Simulation summary

When Si3As4O12 in P1 is calculated with r2SCAN+rVV10, the energy of formation is -2.1 eV/atom.

When Re$_2$C in P6$_3$/mmc is calculated with DFT (r2SCAN), the bulk modulus is 425 GPa. Measurements on Re2C (P63/mmc) find a bulk modulus of 405 GPa (powder XRD under compression).

When palladium dibromide in Pnnm (temperature: 600, bands: hse06, carriers: electrons, doping: 19) is calculated with phonons at Γ and the response to a field (r2SCAN), the static permittivity, as AMSET was given it is 7.2 and the polar phonon's effective energy is 12 meV.

When the Te$_5$Se(010) surface in P2/c is calculated with DFT (r2SCAN), the surface energy is 0.1 J/m2.

When GeIr$_2$S$_3$ in P2$_1$ is calculated with r2SCAN+rVV10, the density is 9.75 g/cm³, the energy above competing phases is 10 meV/atom, the cohesive energy is 5.29 eV/atom and the states at Fermi level is 0.08 per eV per atom.

We ran DFT (r2SCAN) on the TaNb$_6$Al(110) surface in Pm$\bar{3}$ and found that its surface energy is 2.6 J/m2.

When Tb4YN3 in P63/mmc is calculated with DFT (r2SCAN), the shear modulus is 57 GPa and the Young's modulus is 142 GPa.

When Na$_2$Hf$_3$O$_6$(O$_2$) in C2/m is calculated with hybrid DFT (HSE06), the volume is 16 Å³/atom.

We ran DFT (r2SCAN) on the cubic indium digermanate(110) surface and found that its surface energy is 1.3 J/m2.

When ordered Mg$_{0.75}$Cd$_{0.25}$S in P$\bar{4}$3m is calculated with Boltzmann equation in r2SCAN, the share of the lattice thermal conductivity that is tunnelling between modes at 300 K by the Boltzmann equation in r2SCAN is 1.83 %, the ratio of the best direction's lattice thermal conductivity to the worst's at 300 K by the Boltzmann equation in r2SCAN is 1.00, the lattice thermal conductivity in r2SCAN at 300 K in the worst direction is 12.7 W/(m K), the mean width of the phonons, as a share of their frequency, at 300 K by the Boltzmann equation in r2SCAN is 0.94 % and the mean lattice thermal conductivity at 300 K by the Boltzmann equation in r2SCAN is 12.69 W/(m K).

We ran r2SCAN+rVV10 on ordered HgTa$_{0.5}$Nb$_{0.5}$HS$_2$ in P3m1 and found that its shear modulus is 25 GPa and its Young's modulus is 64 GPa.

We ran DFT (r2SCAN) on CuFe$_4$AlS$_8$ in R3m (remark: the magnetic order is undecided) and found that its net moment is 0.0 μB/atom.

When Tl6UO12 in R-3 (temperature: 300) is calculated with Boltzmann equation in the hybrid HSE06, the mean lattice thermal conductivity at 300 K by the Boltzmann equation in HSE06 is 1.77 W/(m K), the lattice thermal conductivity in its worst direction at 300 K by the Boltzmann equation in HSE06 is 1.67 W/(m K), the ratio of the best direction's lattice thermal conductivity to the worst's at 300 K by the Boltzmann equation in HSE06 is 1.18, the mean width of the phonons, as a share of their frequency, at 300 K by the Boltzmann equation in HSE06 is 7.90 % and the share of the lattice thermal conductivity that is tunnelling between modes at 300 K by the Boltzmann equation in HSE06 is 47.00 %.

We ran AMSET (on r2SCAN's bands) on magnesium tin nitride in Cmmm (wavelength: 470, thickness: 500, diameter: 20, bias: 1.2, gap: HSE06, bands: semilocal) and found that its mobility of electrons in the photodiode is 1453.4 cm²/(V s) and its mobility of holes in the photodiode is 81.9 cm²/(V s).

We ran HSE06+D3 on AgGa$_2$P$_5$ in I$\bar{4}$2m and found that its net moment is 0.0 μB/atom.

We ran r2SCAN+rVV10 on KTiO(NO$_3$)$_3$ in P2$_1$ and found that its shear modulus is 9 GPa and its Young's modulus is 23 GPa.

When NiBe$_3$ in Immm (spin-orbit: if heavy) is calculated with linear response in r2SCAN, the electron-phonon coupling λ is 0.33.

When Mg$_{15}$CoO$_{16}$ in R$\bar{3}$m is calculated with r2SCAN+U, the volume is 9 Å³/atom.

We ran r2SCAN+U, with HSE06's ε∞ on Na$_3$CaFe$_2$(PO$_4$)$_3$ in Cmcm and found that its highest vibration at Γ, with the longitudinal shift is 1161 cm⁻¹.

We ran DFT (r2SCAN) on GaZr4N3 in P63/mmc and found that its bulk modulus is 194 GPa.

We ran r2SCANh on ordered Hg$_{0.4}$Zn$_{0.6}$S in Imm2 and found that its volume is 22 Å³/atom.

We ran DFT (r2SCAN) on Ni3Ga3Al in R3m and found that its net moment is 0.0 μB/atom.

When CoMnSe2 in P-4m2 is calculated with DFT (r2SCAN), the largest atomic moment is 4.19 μB, the magnetisation is 0.00 T and the lead of parallel spins over the best other order is -189 meV per magnetic atom.

When MgHf(BO$_3$)$_2$ in R$\bar{3}$ is calculated with DFT (r2SCAN), the mean linear thermal expansion at 300 K in the full quasi-harmonic approximation by r2SCAN is 6.8 10⁻⁶/K, the share of the positive part of the expansion at 300 K that modes with a negative Grüneisen parameter cancel, by r2SCAN is 1 %, the lowest thermal expansion in any direction at 300 K by r2SCAN is 3.1 10⁻⁶/K and the highest thermal expansion in any direction at 300 K by r2SCAN is 13.6 10⁻⁶/K.